DFT results

crystal  symmetry  case  method  remark  result  measured
Mo5 Ta1  Cmmm  at 15 GPa  HSEsol  -  computed band gap 0.00 eV  -
D022 NbPd3  I4/mmm  -1% biaxial strain in the (110) plane  DFT (PBEsol)  -  density of states within about 0.2 eV of the Fermi level 0.463 states/eV per atom; mean Fermi velocity 4.597 10⁵ m/s; energy relative to the unstrained cell 3.953 meV/atom; mean in-plane stress, positive in tension -4.274 GPa  -
Cd3 Te7 Zn4  R3m  -  PET-OMat-S (machine-learned potential)  -  bulk modulus 37 GPa  -
Mg5ZnO6  P4/mmm  at 3 GPa  HSE06+BSE  -  refractive index at 589 nm with excitons 1.899  -
Cl6 K2 Rb1 Sc1  R-3  +1% uniaxial strain along [11-20]  r2SCAN+D3(BJ)  -  lowest optical phonon at the zone centre (negative if imaginary) 59.88 cm⁻¹; mean electronic relative permittivity 2.483; long-wavelength refractive index (mean over directions) 1.576  -
T′-phase lanthanum cuprate  -  +2% biaxial strain in the (110) plane  PET-MAD-S 1.6 (machine-learned potential)  without LO-TO splitting  highest zone-center phonon frequency 472 cm⁻¹  unstrained La2CuO4 (Cmce): highest zone-centre phonon = 684 cm⁻¹ (10 K, infrared reflectance with Kramers-Kronig analysis)
HfZr2Ni3  P4/mmm  -  r2SCAN meta-GGA  -  density of states within about 0.4 eV of the Fermi level 1.013 states/eV per atom; highest zone-centre vibration of the computed cell 198.0 cm⁻¹  -
Rb1 Sb1 Te2  R3m  -  DFT (PBEsol)  without LO-TO splitting  highest zone-center phonon frequency 154 cm⁻¹  -
Cs1 Na2 S3 Sb1 Se1  Cm  -  r2SCAN meta-GGA  -  lowest optical phonon at the zone centre (negative if imaginary) 45.75 cm⁻¹; mean electronic relative permittivity 3.714; long-wavelength refractive index (mean over directions) 1.927  -
Ir1 Mo2 Rh1  Cmmm  -  DFT (PBEsol)  -  density of states within about 0.2 eV of the Fermi level 0.547 states/eV per atom; mean Fermi velocity 6.325 10⁵ m/s; shear modulus (Hill average) 180.6 GPa; Young's modulus (Hill average) 455.8 GPa; Drude plasma energy (mean over directions) 7.419 eV; resistivity times mean free path, ρλ (mean over directions) 7.367 10⁻¹⁶ Ω m²  -
Hg1 Li2 S3 Se1 Si1  Cm  -  r2SCAN meta-GGA  without LO-TO splitting  highest zone-center phonon frequency 522 cm⁻¹  -
fluorite-type iron disilicide  -  +1% biaxial strain in the (111) plane, other dimensions held  DFT-LDA  -  lowest optical phonon at the zone centre (negative if imaginary) 299.1 cm⁻¹  -
Ag1 Pd8  I4/mmm  -  r2SCAN meta-GGA  -  volume 15.2 Å³ per atom  -
zinc telluride  P3m1  -  r2SCAN+D3(BJ)  -  mean electronic relative permittivity 7.753; long-wavelength refractive index (mean over directions) 2.784  ZnTe (F-43m): refractive index = 2.719 (at 2000 nm, 293 K, recommended fit to published measurements); ZnTe (cubic, F-43m): electronic permittivity = 7.3 (300 K)
Mn1 Pb1 Rh1 Ti1  F-43m  -  PET-OMat-S (machine-learned potential)  -  shear modulus (Hill average) 62.59 GPa; Young's modulus (Hill average) 167.0 GPa; elastic constant C11 239.5 GPa; elastic constant C12 131.9 GPa; elastic constant C44 69.26 GPa; Poisson's ratio (Hill average) 0.334  -
C2 Si1 Ti2 V1  P6_3mc  -  PET-OMAD-S (machine-learned potential)  -  bulk modulus 193 GPa  -
Bi1 Br5 I1 In1 Rb2  P1  -  optB88-vdW  -  computed band gap 1.18 eV  -
Cs1 H2 O3 P1 S1  Cm  -  r2SCAN50  -  computed smallest direct gap 8.617 eV  -
scheelite-type SrMoO4  I41/a  -  revTPSS  -  computed band gap 3.87 eV  -
Bi1 Rb2 S4 Y1  P2/m  at 4 GPa  DFT (PBEsol)  without LO-TO splitting  highest zone-center phonon frequency 280 cm⁻¹  -
As1 Br1 Cl2  P1  -  HSE06+D3(BJ)  -  computed smallest direct gap 3.673 eV  -
As4 Ge1 Mg2 Si1  I-4  -  SG4  -  elastic constant C13 52.13 GPa; elastic constant C33 64.56 GPa; elastic constant C44 37.17 GPa; Poisson's ratio (Hill average) 0.324; longitudinal speed of sound in a polycrystal 4.864 km/s; transverse speed of sound in a polycrystal 2.483 km/s  -
Cu3 Pd2  C2/m  -  r2SCAN meta-GGA  -  lattice constant a 8.223 Å; lattice constant b 3.754 Å; lattice constant c 5.824 Å; density 10.35 g/cm³; mean distance to the nearest neighbour 2.569 Å; β of the conventional cell 133.9 °  -
VCu  P4/nmm  at 16 GPa  r2SCAN meta-GGA  -  lattice constant a 2.956 Å; lattice constant c 5.314 Å; density 8.187 g/cm³; mean distance to the nearest neighbour 2.441 Å; mean distance from the Cu site to its 14 nearest neighbours 2.634 Å  -
C1 Cu1 N1 Se1  R3m  -  SCAN  -  computed smallest direct gap 2.357 eV  -
Hf2 S1 Se5 Sn1  P3m1  -  HSE06+D3(BJ)  -  computed smallest direct gap 1.710 eV  -
inverse Heusler Fe2CoGe  -  -  BEEF-vdW  -  elastic Debye temperature 442.1 K  -
Co2 Sc1 Sn1  Fm-3m  at 5 GPa  r2SCAN meta-GGA  -  net magnetic moment 0.28 μB per atom  Co2 Sc1 Sn1 (Fm-3m) at ambient pressure: saturation moment per atom = 0.255 μB (at 4.2 or 5 K)
Ag1 F1 Pb1 Te1  P4/nmm  at 6 GPa  SevenNet-l3i5 (machine-learned potential)  -  volume 21.0 Å³ per atom  -
Si2GeSn  Pmm2  -  HISS  doubtful  computed smallest direct gap 0.391 eV  -
Cu2 Ga1 Ni1 Pt2  P2/m  -  HSE06 hybrid DFT  -  density of states within about 0.4 eV of the Fermi level 0.293 states/eV per atom; energy of mixing from Ni3Cu2Ga and Pt3Cu2Ga in the Cmmm structure -27.52 meV/atom  -
YCo2BSi  I4mm  -  r2SCAN meta-GGA  -  formation energy -0.59 eV per atom  -